First-principles data

Crystal, Space group, Case, observed, Functional, Remark, Result
LaAgLi, No. 187, -, -, PBE, -, density of states within about 0.2 eV of the Fermi level 0.977 states/eV per atom; mean Fermi velocity 3.155 10⁵ m/s
PtNiGe2, No. 26, -0.8% biaxial strain in the (001) plane, -, PBE, -, volume 15.2 Å³ per atom
YSc2InN4, No. 139, -1.5% uniaxial strain along [110], -, PBE, -, lattice constant a 4.660 Å; lattice constant c 9.355 Å; density 5.718 g/cm³; mean distance to the nearest neighbour 2.330 Å; shortest distance from In to its first shell of neighbours 2.330 Å; longest distance from In to its first shell of neighbours 2.345 Å
ordered GeSe0.5Te0.5, -, free-standing 2D crystal, -, rev-vdW-DF2, -, ionization potential 4.50 eV
GaS, No. 166, -3% uniaxial strain along [1-100], "unstrained GaS (3-layer polytype, R-3m): a = 3.605, c = 23.45 Å (powder X-ray diffraction); unstrained GaS (hexagonal (lamellar), P63/mmc): density 3.86 g/cm³", PBE+D3(BJ), -, lattice constant a 3.544 Å; lattice constant c 23.20 Å; density 3.942 g/cm³; longest distance from S to its first shell of neighbours 2.354 Å; mean transverse strain 0.725 %
Bi2Sb2S3Te3, No. 8, "+2% biaxial strain in the (010) plane, other dimensions held", -, PBE+D3(BJ), -, mean electron effective mass 0.18 electron masses
MgSn2O3, -, "sheet, +4% uniaxial strain along a shortest lattice vector, other dimensions held", -, LDA, -, mean electron effective mass 0.87 electron masses
ZrO2, No. 29, +2.4% uniaxial strain along [001], -, rigid-ion Morse (force field), -, "energy relative to the unstrained cell 8.664 meV/atom; uniaxial stress, positive in tension 10.17 GPa"
Sr2HfTiO6, Pmm2, -, -, PBE, without LO-TO splitting, highest zone-center phonon frequency 750 cm⁻¹
Ru, No. 225, -, "Ru (phase not stated): band gap 0 eV (a metal, no gap)", SCAN, -, computed band gap 0.00 eV
AlB3As4, No. 44, -, -, r2SCAN, -, computed band gap 0.17 eV
NbSi6C7, No. 160, +2% biaxial strain in the (0001) plane, -, CHGNet 0.3.0 (machine-learned potential), -, volume 11.2 Å³ per atom
SnSSe, -, sheet, -, MACE-MPA-0 (machine-learned potential), without LO-TO splitting, highest zone-center phonon frequency 329 cm⁻¹
δ-WN, -, +1.5% uniaxial strain along [11-20], -, r2SCAN, -, "density of states within about 0.2 eV of the Fermi level 0.491 states/eV per atom; mean Fermi velocity 7.272 10⁵ m/s; energy relative to the unstrained cell 3.684 meV/atom; uniaxial stress, positive in tension 7.942 GPa"
PbGe3Se8, No. 65, -, -, PBEsol, -, density 5.864 g/cm³; mean distance to the nearest neighbour 2.563 Å; lattice constant a 8.724 Å; lattice constant b 8.788 Å; lattice constant c 7.808 Å; mean distance from the Ge site to its 6 nearest neighbours 2.569 Å
LaLuO3, No. 164, -, -, PBEsol, without LO-TO splitting, highest zone-center phonon frequency 544 cm⁻¹
GeSi2C2, No. 160, at 1.5 GPa, -, r2SCAN, -, density of states within about 0.2 eV of the Fermi level 0.204 states/eV per atom
AuAl2Bi2, C2/c, -, -, PBEsol, -, volume 23.4 Å³ per atom
SmFe2S4, No. 66, -, -, PBE, -, lattice constant a 5.617 Å; lattice constant b 9.976 Å; lattice constant c 9.989 Å
NiAs-type CrTe, -, -, "saturation moment per atom 1.15 μB (NiAs-type hexagonal, 2 K, vibrating sample magnetometry)", PBE, not the ground state, net magnetic moment 0.00 μB per atom
Cs2FeF4, I4/mmm, -, -, PBE+U, -, net magnetic moment 0.00 μB per atom
ordered In0.75Ga0.25Se, No. 156, "+2% biaxial strain in the (10-10) plane, other dimensions held", -, HSE06@PBE, -, computed smallest direct gap 0.819 eV
Ga2AlN2Sb, No. 156, -, -, LAK, doubtful: it includes the strain energy of another functional's geometry, formation energy -0.46 eV per atom
LaCr4Cu3O12, No. 71, -, -, r2SCAN, -, "computed gap between filled and empty bands at the mesh's k-points, which can be wider than the band gap (0 if under 0.1 eV) 0.14 eV"
AlB5N4As2, P3m1, on the lattice of AlB5N4P2, -, r2SCAN+rVV10, -, computed band gap 0.00 eV
ordered Ge0.75Si0.25O2, No. 148, -1.6% uniaxial strain along [1-100], -, PBE+D3(BJ), -, hole mass (harmonic mean over directions) 0.950 m_e
Sr2ZrTiO6, No. 225, -2% biaxial strain in the (111) plane, -, r2SCAN, -, mean electron effective mass 0.60 electron masses
KLaZr2O6, P4/mmm, -, -, PBEsol, -, mean electron effective mass 0.57 electron masses
InGaS3, No. 155, +1.6% biaxial strain in the (0001) plane, unstrained InGaS3 (P61): band gap 2.73 eV (imaging spectroscopic ellipsometry), vdW-DF-cx, -, computed band gap 0.26 eV
HfSnS4, No. 65, +1.5% uniaxial strain along [100], -, PET-OMAD-S (machine-learned potential), -, volume 22.7 Å³ per atom
xifengite (Fe5Si3), -, -3.6% biaxial strain in the (0001) plane, -, PBEsol, -, strain normal to the (0001) plane 2.802 %
InGaAl2P4, Pm, -, -, r2SCAN, -, volume 21.6 Å³ per atom